Calculated properties

| Formula | Space group | Case | Theory | Result | measured |
|---|---|---|---|---|---|
| silver bismuth telluride | R3m, No. 160 | - | GW (G₀W₀@HSE06) | calculated direct gap E_g,dir 1.185 eV | AgBiTe2 (rocksalt (B1), Fm-3m): band gap = 0.3 eV |
| Cs2NiRh2S4 | Cmme, No. 67 | biaxial ε_∥ = -2.4%, (001) plane | r2SCAN0 | calculated direct gap E_g,dir 1.272 eV | - |
| SrBr2 | R-3m | - | HSE06+D3 | calculated direct gap E_g,dir 5.557 eV; Hill-averaged shear modulus G_H 5.86 GPa; VRH Young's modulus 15.00 GPa; elastic stiffness constant C11 31.82 GPa; elastic stiffness constant C12 10.07 GPa; elastic stiffness constant C13 7.01 GPa | - |
| Sr3Al3Si2SbO14 | P321 | - | hybrid DFT (HSE06) | calculated direct gap E_g,dir 6.051 eV | - |
| AlLa4O12Y3 | P-1, No. 2 | - | hybrid DFT (HSE06) | calculated direct gap E_g,dir 6.027 eV | - |
| CdPb4Se2Te3 | R3m, No. 160 | - | M06-HF | calculated direct gap E_g,dir 6.082 eV | - |
| Bi2Ge2Se5 | Cm, No. 8 | - | MGGAC | calculated direct gap E_g,dir 0.887 eV | - |
| CaO6PbSn2 | Fm-3m, No. 225 | - | hybrid DFT (HSE06) | calculated direct gap E_g,dir 3.256 eV | - |
| C22F14 | C2/m | at 4 GPa | DD-r2SCANH | calculated direct gap E_g,dir 3.900 eV | C22F14 (P21/c): band gap = 2.5 eV (film, 10 nm) |
| AlIn2Se3 | P1, No. 1 | +3.6% strain applied along the [010] axis | DFT (LDA) | calculated direct gap E_g,dir 0.504 eV | - |
| Zn8Te3Se5 | Cm | - | rVV10 | calculated direct gap E_g,dir 0.752 eV | - |
| germanium diselenide | Fdd2, No. 43 | biaxial ε_∥ = -1.2%, (100) plane | hybrid DFT (HSE06) | calculated direct gap E_g,dir 2.628 eV | unstrained GeSe2 (P21/c): band gap = 2.5 eV (crystalline) |